| formula | symmetry | case | theory | remark | result | expt. |
|---|---|---|---|---|---|---|
| Ga3N4Y | Pm-3m | - | PBE | - | mass per unit volume 6.412 g/cc; average nearest-neighbour interatomic distance 2.255 Å; a-axis lattice constant 4.510 Å; mean Ga-site bond distance (CN = 6) 2.255 Å | - |
| OII-hafnia | - | at 1.5 GPa | PBE | - | harmonic average of the effective mass of holes over crystal directions 1.049 m_0 | - |
| Cu3Au-type HfRh3 | - | -3.6% biaxial strain in the (001) plane, other dimensions held | PBEsol | without LO-TO splitting | highest Γ-point phonon frequency 253 1/cm | - |
| S4SnZr | - | two-dimensional crystal | HSE06 | - | electron affinity χ 6.07 eV | - |
| HNiSnSr | P4/nmm | +1.2% biaxial strain in the (100) plane | LDA | - | average DOS within approximately ±0.2 eV of the Fermi level 0.351 states/eV per atom; total energy per atom referenced to zero strain 1.545 meV per atom; average of the two in-plane principal stresses (tension taken as positive) 1.189 GPa | - |
| octalithium plumbate | R-3 | +0.8% uniaxial strain along [0001] | PBEsol | - | total energy per atom referenced to zero strain 0.172 meV per atom; uniaxial tensile stress (negative in compression) 1.119 GPa | - |
| Ag3IrTi4 | P4/mmm | - | PBEsol | - | calculated band-gap energy 0.00 eV | - |
| B27 titanium monosilicide | - | +1.2% biaxial strain in the (001) plane | r2SCAN | - | a-axis lattice constant 6.588 Å; b-axis lattice constant 3.677 Å; unit-cell edge length c 4.963 Å; mass per unit volume 4.196 g/cc; average nearest-neighbour interatomic distance 2.484 Å; shortest Ti nearest-neighbour distance 2.563 Å | TiSi (Pnma): a = 6.55, b = 3.64, c = 4.99 Å (published cell of synthetic TiSi, on the paper's own axes); unstrained TiSi (orthorhombic, Pnma): density 4.34 g/cm³ (printed as specific gravity) |
| Mn6ScSi3Sn3 | P-6m2 | +2.4% biaxial strain in the (0001) plane | PBEsol | - | volume per atom 15.2 A^3/atom | - |
| HfO4Zr | I41/a | - | PBEsol | - | volume per atom 10.9 A^3/atom | - |
| fluorite calcium fluoride | - | +0.5% biaxial strain in the (111) plane | LDA | without LO-TO splitting | highest Γ-point phonon frequency 337 1/cm | unstrained CaF2 (fluorite, Fm-3m): highest zone-centre phonon 323 cm⁻¹ (single crystal, 300 K, Raman spectroscopy) |
| BiO6RuSc2 | R3 | +1.5% biaxial strain in the (0001) plane | LDA (VWN) | doubtful: the smearing may have much effect on the result | net spin moment 0.10 μB per atom | - |